First-principles data

[revPBE] RbLuSbI (R3m), at 4 GPa: cell volume per atom = 35.4 Å3/atom
[SevenNet-l3i5 (machine-learned potential)] anatase TiO2 (I41/amd), -1% biaxial strain in the (100) plane: cell volume per atom = 11.6 Å3/atom; vs measured: unstrained TiO2 (I41/amd): volume = 12.01 Å³/atom (diffraction)
[SevenNet-l3i5 (machine-learned potential)] wurtzite GaAs, at 2 GPa: cell volume per atom = 23.0 Å3/atom; vs measured: GaAs (F-43m) at ambient pressure: volume = 22.59 Å³/atom (diffraction)
[SevenNet-l3i5 (machine-learned potential)] tetragonal BaSrHf2O6 (P4/mmm), +2% uniaxial strain along [001]: cell volume per atom = 14.7 Å3/atom
[PBEsol] periclase (MgO), +1.6% biaxial strain in the (001) plane: cell volume per atom = 9.5 Å3/atom; vs measured: unstrained MgO (Fm-3m): volume = 9.35 Å³/atom (300 K, diffraction)
[PBE] rhombohedral Zr3Si3N8 (R-3m): cell volume per atom = 11.1 Å3/atom
[PET-OMat-S (machine-learned potential)] rhombohedral MnCoNi6 (R-3m): cell volume per atom = 11.2 Å3/atom
[PBEsol] TaVS5 (Amm2): cell volume per atom = 22.8 Å3/atom
[PBEsol] monoclinic WN (C2/m): cell volume per atom = 10.7 Å3/atom; vs measured: WN (P-6m2): volume = 10.23 Å³/atom (diffraction)
[PET-MAD-S 1.6 (machine-learned potential)] 8H-ZnS (P63mc), +0.5% biaxial strain in the (10-10) plane: cell volume per atom = 19.7 Å3/atom; vs measured: unstrained ZnS (8-layer polytype, P63mc): volume = 19.71 Å³/atom (diffraction)
[MEAM (force field)] monoclinic MnFe2Ni3 (P2/m), +3% biaxial strain in the (001) plane: cell volume per atom = 12.0 Å3/atom
[AM05] Cd3Hg3S3TeSe2 (P31m): cell volume per atom = 27.5 Å3/atom
[PBEsol] chalcopyrite LiInSe2: cell volume per atom = 26.2 Å3/atom
[PBE+D3(BJ)] tetragonal HgPbF6 (P4/mmm): cell volume per atom = 21.5 Å3/atom
[MACE-MPA-0 (machine-learned potential)] antiperovskite Ti3AlN, -0.75% biaxial strain in the (001) plane: cell volume per atom = 13.9 Å3/atom
[MACE-MPA-0 (machine-learned potential)] rhombohedral CoNi2Cu2 (R3m), +0.75% biaxial strain in the (0001) plane: cell volume per atom = 11.4 Å3/atom
[PBEsol] Sr2InTaO6 (C2/m), +1% biaxial strain in the (100) plane: cell volume per atom = 13.6 Å3/atom; vs measured: unstrained Sr2InTaO6 (C2/m): volume = 13.61 Å³/atom (diffraction)
[PBEsol] tetragonal KNaFeF4 (I4mm): cell volume per atom = 14.7 Å3/atom
[PBE] tetragonal K4OI2 (I4/mmm), -2% biaxial strain in the (100) plane: cell volume per atom = 35.3 Å3/atom
[rigid-ion Morse (force field)] cubic Ca3ZnO4 (Pm-3m): cell volume per atom = 12.8 Å3/atom
[r2SCAN] NiAs-type CoAs: cell volume per atom = 13.4 Å3/atom; vs measured: CoAs (Cmcm): volume = 13.43 Å³/atom (diffraction)
[PET-OMat-S (machine-learned potential)] cubic HfAu (Pm-3m): cell volume per atom = 19.6 Å3/atom
[PBE] calcite CaCO3 (R-3c): cell volume per atom = 12.7 Å3/atom; vs measured: volume = 12.27 Å³/atom (diffraction)
[PET-OMat-S (machine-learned potential)] orthorhombic FeCoNi (Imm2): cell volume per atom = 11.1 Å3/atom
[PET-MAD-S 1.6+D3(BJ) (machine-learned potential)] rock-salt BaTe: cell volume per atom = 42.9 Å3/atom; vs measured: volume = 42.62 Å³/atom (diffraction)
[PET-OMat-S (machine-learned potential)] A15 Nb3Pt (Pm-3n), -2% uniaxial strain along [110]: cell volume per atom = 17.5 Å3/atom; vs measured: unstrained Nb3Pt (Pm-3n): volume = 17.13 Å³/atom (diffraction)
[PET-MAD-S 1.6 (machine-learned potential)] Ag2HgGeS4 (I-4): cell volume per atom = 23.3 Å3/atom
[PBEsol] orthorhombic Sn5SSe2Te2 (Imm2): cell volume per atom = 27.7 Å3/atom
[PET-MAD-S 1.6 (machine-learned potential)] orthorhombic Ta2O5 (Cmmm), -1.5% biaxial strain in the (010) plane: cell volume per atom = 13.5 Å3/atom; vs measured: unstrained Ta2O5 (Pmmm): volume = 12.73 Å³/atom (diffraction)
[r2SCAN] L10 FePd: cell volume per atom = 13.7 Å3/atom
[PBEsol] cubic KLaHfNbO6 (F-43m), at 2.5 GPa: cell volume per atom = 13.1 Å3/atom
[MACE-MPA-0 (machine-learned potential)] MoWO5 (I4mm): cell volume per atom = 18.8 Å3/atom